Computed values

zinc-blende ZnS, +2% uniaxial strain along [110] by PET-MAD-S 1.6 (machine-learned potential) -> average volume per atom 19.7 A^3/atom; vs experimental value: unstrained ZnS (F-43m): volume 20.51 Å³/atom (diffraction)
Sr$_6$SSe$_3$Te$_2$ (space group C2/m, #12) by DFT-PBEsol -> formation energy -1.96 eV/atom
LiBaIrH6 (space group #216) by DFT-HSE06 -> calculated direct band gap 4.496 eV
VMnGa (space group I4mm), +0.75% uniaxial strain along [001] by DFT-PBEsol -> lowest q = 0 optical phonon frequency ν$_{opt}$ (minus sign if imaginary) 185.8 cm^-1